In5NaSe4S4 (F-43m) by r²SCAN+rVV10 -> energy relative to competing phases 8 meV atom⁻¹
Hg2PCl2 (C2/m) by r²SCAN+rVV10 -> mass per unit volume 7.09 g cm⁻³, energy relative to competing phases -30 meV atom⁻¹, energy of cohesion 2.16 eV/atom
NiGeSe (P2_13) by DFT (PBE) -> average volume per atom 16.7 Å3/atom
HfZnN2 (P2/m) by r2SCAN meta-GGA -> calculated energy gap 1.71 eV
Ag2HgI4 (P-42m) by r²SCAN+rVV10 -> formation energy -0.29 eV/atom
Ni3LiB2 (P6_222) by DFT (PBE) -> mass per unit volume 5.82 g cm⁻³, energy relative to competing phases -93 meV atom⁻¹, energy of cohesion 5.08 eV/atom, density of states at the Fermi level 0.28 per eV per atom
LuPbNaO4 (Pmc2_1) by r2SCAN meta-GGA -> mass per unit volume 8.46 g cm⁻³, energy of cohesion 5.00 eV/atom
Cl2·H2O (P21) by r²SCAN+D4 -> average volume per atom 17.2 Å3/atom
PrFe2B6 (Pmma) by DFT (PBE) (remark: 4f moments left out) -> magnetic moment per atom 0.00 μB/atom
CuHgTeBr (Pmma) by HSE06 hybrid DFT -> calculated smallest direct band-gap energy Eg,dir 1.86 eV
InMn2CuSe4 (P4_2/nmc) by DFT (PBE) -> mass per unit volume 4.59 g cm⁻³, energy relative to competing phases 44 meV atom⁻¹, energy of cohesion 3.41 eV/atom
orthorhombic SnSe (Pnma) by r²SCAN+rVV10 -> average volume per atom 26.9 Å3/atom; vs lab value: SnSe (Fm-3m): volume = 27.27 Å³/atom (diffraction)
Hf3Ni3Sb4 (I-43d) by r2SCAN meta-GGA -> mass per unit volume 10.76 g cm⁻³, energy of cohesion 4.93 eV/atom
CuBr (R3m) by rev-vdW-DF2 -> magnetic moment per atom 0.00 μB/atom
BiLi3S4 (I-42m) by HSE06 hybrid DFT -> magnetic moment per atom 0.00 μB/atom
Bi8Mg11 (P3m1) by DFT (PBE) -> magnetic moment per atom 0.00 μB/atom